DFT results

Within DFT-r2SCAN, MoScO3 (P-1) is found to have a bulk modulus K of 189 GPa.
VInTe3 (P2_1/m) was studied in r2SCAN+rVV10, where its density ρ equals 5.95 g/cm3, its E_hull (compound itself excluded from the hull) equals 90 meV atom⁻¹, its E_coh per atom equals 3.43 eV per atom and its D(EF) equals 0.14 per eV per atom.
Within DFT-r2SCAN, a (010)-oriented Ga4Mg4Rb3NOF24 surface (Cm) is found to have a surface energy σ of 0.73 J m⁻².
Ga2Pt3As (Pnma) was studied in DFT-r2SCAN, where its average volume per atom equals 16.3 Å³/atom.
MnAg2CO2F6 (P-1) was studied in DFT-HSE06, where its calculated energy band gap equals 3.56 eV.
Within r2SCAN+rVV10, HgAg2Cs2As2 (C2/m) (non-spin-polarized) is found to have a formation energy from the elements of -0.33 eV per atom.
MgLaSi2 (P-3m1) was studied in DFT-r2SCAN, where its shear modulus G equals 34 GPa and its Young's modulus of elasticity equals 86 GPa.
FeNi2F7 (C222_1) was studied in r2SCAN+U, where its magnetic moment equals 0.00 μ_B/atom.
FeCo10B3 (Fm-3m) was studied in DFT-r2SCAN, where its bulk modulus K equals 224 GPa.
Within DFT-r2SCAN, BaIr2 (P4332) is found to have a formation energy from the elements of -0.36 eV per atom.
B1 magnesium selenide was studied in r2SCAN+rVV10, where its formation energy from the elements equals -1.47 eV per atom. Measurements on it find a formation enthalpy of -293 kJ/mol (powder, tabulated experimental enthalpy).
CrFe5Ni3Li6O15 (P-1) was studied in DFT-HSE06, where its formation energy from the elements equals -1.86 eV per atom.